Y2S3 in P-3m1 / DFT (LDA) / volume: 23 Å^3/atom; vs experimental value: Y2S3 (P21/m): volume = 23.57 Å³/atom (293 K, diffraction)
B4NAs3 in Amm2 / GFN1-xTB (tight binding) (remark: without LO-TO splitting) / ω_max(Γ): 861 1/cm
Cs2TiBr4Cl2 in I4/mmm / PET-OMat-S (machine-learned potential) / volume: 36 Å^3/atom
Ba2ZrTiO6 in Fm-3m, -0.75% uniaxial strain along [111] / TM / calculated minimum direct band gap: 2.431 eV